DFT results

tetragonal Ir₈Ti in I4/mmm, (110) surface plane, 17.2 Å thick; LDA; electronic density of states near the Fermi level (within about 0.2 eV): 1.145 states/eV per atom
BaAgF6 in R-3m, (11-20) surface, 3.8 Å film; r²SCAN; avg. NN distance rNN: 2.075 Å; z_max − z_min of the slab's atomic positions: 2.631 Å; shortest nearest-neighbor distance: 1.933 Å
trigonal AlCuW in P3₁12, (0001) surface plane, 4.2 Å thick; r2SCAN+SOC; calculated energy band gap: 0.00 eV
monoclinic Cr₅CsS₈ in C2/m; r²SCAN (remark: not the ground state); a-axis lattice constant: 18.09 Å; length of lattice vector b: 3.515 Å; length of lattice vector c: 8.860 Å [experiment: a = 17.915, b = 3.464, c = 8.732 Å (diffraction, on the paper's own axes)]
Y2Rh4AlGe3 in P-4m2; HSE; bulk elastic modulus: 152 GPa
monoclinic Mo₃NbS₄Se₄ in Cm; HSE06+D3(BJ); electronic density of states near the Fermi level (within about 0.4 eV): 0.211 states/eV per atom
tetragonal AgSc₄Zn in P4/mmm, (110) surface plane, 9.2 Å thick; LDA; WF: 3.43 eV
orthorhombic PdRh₄ in Immm; LDA; electronic density of states near the Fermi level (within about 0.4 eV): 1.511 states/eV per atom
cubic Na₃NbSe₄ in I4̄3m, (001) surface plane, 18.4 Å thick; MS2; VBM depth below vacuum: 5.92 eV
BiGe₂HfO₈, (100)-oriented film, thickness t ≈ 10 Å; HSE; calculated energy band gap: 0.00 eV
tetragonal Ga₂LaPd₅Y in P4/mmm; r²SCAN; a-axis lattice constant: 4.255 Å; length of lattice vector c: 9.205 Å
orthorhombic GaHf₂Zn₂ in Cmmm; PET-MAD-S 1.6 (machine-learned potential); arithmetic mean of the Voigt and Reuss shear moduli: 58.32 GPa; Young's modulus E in the Hill approximation: 149.2 GPa; Hill-averaged Poisson ratio: 0.279; aggregate compressional wave velocity VP: 4.168 km s⁻¹; transverse wave speed cT in a polycrystalline solid: 2.307 km s⁻¹; Debye characteristic temperature from elastic data: 298.2 K
monoclinic C₂MoN₄RuTa₄ in Cm; GGA-PBEsol; volume per atom: 11.2 Å³/atom
Cs2LiIrBr6 in P-3m1; HSE; calculated lowest direct bandgap: 3.235 eV
tetragonal CuPtTi₂ in P4/mmm; GGA-PBEsol; electronic density of states near the Fermi level (within about 0.4 eV): 1.055 states/eV per atom
Y3AgGa12 in P4/mmm, neutral Ga vacancy (site 1 of 5), 32-atom cell; r2SCAN+SOC; electronic density of states near the Fermi level (within about 0.4 eV): 0.339 states/eV per atom